At the r2SCAN+rVV10 level, lead tin oxide (PbSnO3) (space group #12) ((001) biaxial strain, ε = -0.75%) shows a unit cell dimension a of 14.12 angstrom, a lattice parameter b of 3.225 angstrom, a c-axis lattice parameter of 7.601 angstrom, a ρ_calc of 8.243 g cm⁻³, a mean nearest-neighbor separation of 2.097 angstrom and a shortest Sn nearest-neighbour distance of 2.038 angstrom. Measurements on unstrained PbSnO3 (phase not stated) find a density of 8.1 g/cm³.
At the r2SCAN level, cesium potassium indium oxide (CsKIn2O2) (space group #8) shows a unit cell dimension a of 13.99 angstrom, a lattice parameter b of 3.576 angstrom, a c-axis lattice parameter of 6.466 angstrom, a ρ_calc of 4.626 g cm⁻³, a mean nearest-neighbor separation of 2.445 angstrom and a β (conventional cell) of 105.7 deg.
At the HSE06 level, Ga5NPAs3 (space group Cm) shows a unit cell dimension a of 12.66 angstrom, a lattice parameter b of 3.829 angstrom, a c-axis lattice parameter of 9.347 angstrom, a ρ_calc of 5.241 g cm⁻³, a mean nearest-neighbor separation of 2.236 angstrom and a β (conventional cell) of 120.1 deg.
According to r2SCAN, zinc manganese chromium oxide (ZnMn2CrO6) (space group #146) has a unit cell dimension a of 4.989 angstrom, a c-axis lattice parameter of 13.56 angstrom, a ρ_calc of 5.511 g cm⁻³, a mean nearest-neighbor separation of 1.937 angstrom, a shortest Mn nearest-neighbour distance of 1.921 angstrom and a longest Mn bond length in the first coordination shell of 2.028 angstrom.
According to r2SCAN+rVV10, B6CaO12Pb2 (space group #148) ((0001) biaxial strain, ε = -0.75%) has a unit cell dimension a of 7.002 angstrom, a c-axis lattice parameter of 17.07 angstrom, a ρ_calc of 4.891 g cm⁻³, a mean nearest-neighbor separation of 1.510 angstrom, a shortest B nearest-neighbour distance of 1.330 angstrom and a longest B bond length in the first coordination shell of 1.399 angstrom.
According to r2SCAN, tantalum niobium tungsten carbide (TaNb6WC4) (space group #156) has a unit cell dimension a of 3.122 angstrom, a c-axis lattice parameter of 19.70 angstrom, a ρ_calc of 9.691 g cm⁻³, a mean nearest-neighbor separation of 2.182 angstrom, a shortest W nearest-neighbour distance of 2.135 angstrom and a longest W bond length in the first coordination shell of 2.135 angstrom.
According to r2SCAN, AgFO (space group #12) has a unit cell dimension a of 4.808 angstrom, a lattice parameter b of 4.802 angstrom, a c-axis lattice parameter of 7.602 angstrom, a ρ_calc of 5.514 g cm⁻³, a mean nearest-neighbor separation of 1.893 angstrom and a β (conventional cell) of 101.3 deg.
According to rVV10, C28H16N2 (space group #15) (P = 3 GPa) has a unit cell dimension a of 10.31 angstrom, a lattice parameter b of 23.60 angstrom, a c-axis lattice parameter of 6.707 angstrom, a ρ_calc of 1.573 g cm⁻³, a mean nearest-neighbor separation of 1.166 angstrom and a shortest N nearest-neighbour distance of 1.345 angstrom. Experimentally, C28H16N2 (C2/c) has a = 11.053, b = 23.965, c = 7.263 Å (190 K, on the paper's own axes).
At the PBEsol level, intermetallic V2Cr2Al5 (space group #71) ((001) biaxial strain, ε = +1%) shows a unit cell dimension a of 3.731 angstrom, a lattice parameter b of 8.194 angstrom, a c-axis lattice parameter of 8.233 angstrom, a ρ_calc of 4.497 g cm⁻³, a mean nearest-neighbor separation of 2.590 angstrom and a shortest V nearest-neighbour distance of 2.425 angstrom.
According to r2SCAN, Ti4Pd3Pt (space group Fmm2) has a unit cell dimension a of 5.554 angstrom, a lattice parameter b of 9.174 angstrom, a c-axis lattice parameter of 9.720 angstrom, a ρ_calc of 9.467 g cm⁻³ and a mean nearest-neighbor separation of 2.717 angstrom.
At the HSE06+D3 level, C7H4Cl2O (space group #4) ((001) biaxial strain, ε = +3%) shows a unit cell dimension a of 4.017 angstrom, a lattice parameter b of 15.34 angstrom, a c-axis lattice parameter of 6.020 angstrom, a ρ_calc of 1.567 g cm⁻³, a mean nearest-neighbor separation of 1.250 angstrom and a shortest H nearest-neighbour distance of 1.082 angstrom. When C7H4Cl2O (P21) is measured, a = 3.809, b = 14.889, c = 6.201 Å (single crystal, 120 K, single-crystal X-ray diffraction, on the paper's own axes).
According to r2SCAN, intermetallic TiW2Mo4Al (space group #160) (-2% [0001] uniaxial strain) has a unit cell dimension a of 4.492 angstrom, a c-axis lattice parameter of 42.53 angstrom, a ρ_calc of 11.08 g cm⁻³, a mean nearest-neighbor separation of 2.643 angstrom, a shortest Mo nearest-neighbour distance of 2.614 angstrom and a longest Mo bond length in the first coordination shell of 3.189 angstrom.
According to HSE06, Cs2AuBi (space group Cmcm) (+1.5% biaxial strain in the (100) plane) has a unit cell dimension a of 11.87 angstrom, a lattice parameter b of 8.230 angstrom, a c-axis lattice parameter of 7.607 angstrom, a ρ_calc of 6.005 g cm⁻³, a mean nearest-neighbor separation of 3.260 angstrom and a shortest Bi nearest-neighbour distance of 2.754 angstrom.
At the PBEsol level, La2MnZnAs2S2 (space group P-4m2) shows a unit cell dimension a of 4.436 angstrom, a c-axis lattice parameter of 8.940 angstrom, a ρ_calc of 5.777 g cm⁻³, a mean nearest-neighbor separation of 2.659 angstrom, a shortest La nearest-neighbour distance of 2.741 angstrom and a longest La bond length in the first coordination shell of 2.741 angstrom.
According to HSE06+D3, bcc Ar (space group Im-3m) (at 2 GPa) has a unit cell dimension a of 3.969 angstrom, a ρ_calc of 2.122 g cm⁻³, a mean nearest-neighbor separation of 3.437 angstrom, a shortest Ar nearest-neighbour distance of 3.437 angstrom, a longest Ar bond length in the first coordination shell of 3.437 angstrom and a dilatation ΔV/V of -26.99 %. In experiments on Ar (solid, Fm-3m) at ambient pressure, the density is 1656 kg/m³, or 1.656 g/cm³ (solid just below freezing point).
According to r2SCAN, intermetallic IrCu11 (space group #189) has a unit cell dimension a of 4.423 angstrom, a c-axis lattice parameter of 8.369 angstrom, a ρ_calc of 10.44 g cm⁻³, a mean nearest-neighbor separation of 2.537 angstrom, a shortest Ir nearest-neighbour distance of 2.554 angstrom and a longest Ir bond length in the first coordination shell of 2.588 angstrom.